First-principles data

bismuth monotelluride (P6_3/mmc)
functional: DFT (PBEsol)
formation energy: 0.1 eV per atom
measured: BiTe (P-3m1): formation enthalpy -34 kJ/mol (298 K, EMF of concentration cells)

PbTeWO6 (P3)
functional: r2SCAN meta-GGA
remark: doubtful: two programs disagree under PBEsol
hole eff. mass (directional harmonic avg.): 1.611 m_0

BaAuP (P-6m2), +0.5% axial strain in the [0001] direction
functional: HLE17
density of states within about 0.2 eV of the Fermi energy: 0.029 states/eV per atom

Ca8Bi3AsO2 (Amm2)
functional: MACE-MPA-0 (machine-learned potential)
formation energy: -1.6 eV per atom

TbAuCu4 (F-43m)
functional: HSE06 hybrid DFT
density of states within about 0.2 eV of the Fermi energy: 0.702 states/eV per atom
spin polarisation in the vicinity of the Fermi level: -62.22 %

Ba2PtO2F2 (I4/mmm), -1.2% biaxial strain in the (110) plane
functional: DFT-LDA
calculated Eg: 0.0 eV

MoAg (Pmma)
functional: EAM (force field)
volume per atom: 17 Å³ per atom

Fe3Pd3Pt2Ni2 (Pm), +5.4% shear strain between [100] and [010]
functional: r2SCAN meta-GGA
density of states within about 0.2 eV of the Fermi energy: 0.744 states/eV per atom
spin polarisation in the vicinity of the Fermi level: -58.72 %
largest on-site spin moment: 3.242 μB